Formula; Space group; System; Theory; Remark; Formation energy from the elements [eV/atom]; observed
ordered CuIn0.5Ga0.5O2; No. 164; -; SevenNet-0+D3(BJ) (machine-learned potential); -; -1.23; -
Ba2TiRuO6; No. 123; -; PBE; doubtful: it includes the strain energy of another functional's geometry; -2.40; -
KLaHf2O6; No. 225; -; PBEsol; -; -3.31; -
Co3CdN; No. 221; spins ferromagnetic; PBEsol; -; -0.07; -
SnGe2Te3; No. 71; -; vdW-DF-cx; -; -0.20; -
ZrTaTi2Si4; Pmmm; -; BLYP; doubtful: it includes the strain energy of another functional's geometry; -0.21; -
GeSSe; C2/m; -; rev-vdW-DF2; -; -0.23; -
CoTe; No. 194; -; r2SCAN; -; 0.06; formation enthalpy = -37.6 kJ/mol, or -0.195 eV/atom (NiAs type, 298 K)
NaTi2CP; P4mm; -; WC; doubtful: it includes the strain energy of another functional's geometry; -0.41; -
In2Al2NAs3; No. 160; -; PET-OMat-S (machine-learned potential); -; -0.17; -
Sr2MnB2O6; No. 14; -; PBE+U; -; -2.97; -
KCa4AsO3; No. 187; -; MACE-MPA-0 (machine-learned potential); -; -1.98; -
Sn3Ge2Si; No. 8; -; PET-MAD-S 1.6 (machine-learned potential); -; 0.09; -
SnO; No. 36; -; PBE+D3(BJ); -; -1.24; SnO (tetragonal, P4/nmm): formation enthalpy = -286 kJ/mol
GdFe6Sn6; No. 191; -; PBE+U; -; -0.10; -
TiSb; No. 225; -; PBEsol; -; -0.35; TiSb (P63/mmc): formation enthalpy = -127 kJ/mol (give or take 0.025, at 298 K, by direct synthesis calorimetry)
NaKNiF4; No. 107; -; PBEsol; -; -2.25; -
ordered AlP0.75As0.25; No. 38; -; MACE-MPA-0+D3(BJ) (machine-learned potential); -; -0.54; -
GaBNP; No. 156; -; rev-vdW-DF2; -; -0.36; -
GaAlSb2; Cm; Cm order with 56% unlike pairs; PBE; -; -0.16; -
Hf3Co4Ni2Si6; No. 22; -; PW91; doubtful: it includes the strain energy of another functional's geometry; -0.71; -
ordered Mg0.75Zn0.25Se; No. 221; -; PBE; -; -1.02; -
ScBN2; No. 156; -; LAK; -; -0.75; -
Ga2NP; No. 160; -; r2SCAN; -; -0.31; -